Calculated properties

Task: estimate the DFT (PBEsol) result for rhombohedral Sc<sub>3</sub>IrO<sub>6</sub> (R-3) ((0001) biaxial strain, ε = -1%) (remark: doubtful).
Answer: directionally averaged hole effective mass (harmonic mean) 2.302 m_e

Task: estimate the GFN1-xTB (tight binding) result for trigonal HfTi<sub>5</sub>C<sub>4</sub> (P3m1) (pressure: 16 GPa).
Answer: volume 11.7 A^3/atom

Q: What does DFT (PBEsol) give for cubic LuB<sub>12</sub> (Fm-3m) (with the lattice vectors of NpB<sub>12</sub>)?
A: The calculated energy gap is 0.00 eV.
In experiments on unstrained LuB12 (Fm-3m), the band gap is 0 eV (a metal, no gap).

Q: What does PET-OMat-S (machine-learned potential) give for orthorhombic Ce<sub>4</sub>Pt<sub>3</sub>GeIn<sub>2</sub> (Amm2)?
A: The E<sub>f</sub> is -0.93 eV atom⁻¹.

Task: estimate the r2SCAN+D3(BJ)-ATM result for perovskite ScVO<sub>3</sub> (uniaxial strain ∥ [010]: +1%, transverse dimensions constant).
Answer: largest atomic spin magnetic moment 1.599 Bohr magnetons

Task: estimate the PET-OMat-S (machine-learned potential) result for orthorhombic Nb<sub>2</sub>Ir<sub>5</sub>Al (Pmmm).
Answer: E<sub>f</sub> -0.60 eV atom⁻¹

Task: estimate the r2SCAN meta-GGA result for tetragonal Pd<sub>6</sub>SbTe<sub>2</sub> (I4mm).
Answer: lattice parameter a 4.125 Å, lattice parameter c 20.30 Å, ρ<sub>calc</sub> 9.768 g cm⁻³, mean nearest-neighbour (NN) spacing 2.700 Å, smallest first-neighbour distance of palladium 2.614 Å and largest Pd–ligand distance in the first coordination shell 2.929 Å

Task: estimate the LDA+U result for O'3-NaNiO<sub>2</sub>.
Answer: largest atomic spin magnetic moment 1.044 Bohr magnetons
In the lab, it shows an ordered moment of 1 μB (monoclinic Jahn-Teller distorted layered structure, powder, for Ni, neutron diffraction).

Task: estimate the DFT-LDA result for O1-NiO<sub>2</sub> (C2/m starting geometry).
Answer: E<sub>f</sub> -0.98 eV atom⁻¹

Task: estimate the DFT (PBEsol) result for CaCuFeGe2 (I-4m2) (+2.4% biaxial strain in the (001) plane, other dimensions held) (remark: not the ground state).
Answer: total magnetic moment per atom 0.46 μ_B/atom

Task: estimate the rev-vdW-DF2 result for orthorhombic CI<sub>4</sub> (Cmc2<sub>1</sub>).
Answer: conduction-band effective mass 1.21 m_e

Q: What does WC give for tetragonal SnZrO<sub>3</sub> (P4mm)?
A: The directionally averaged hole effective mass (harmonic mean) is 0.519 m_e.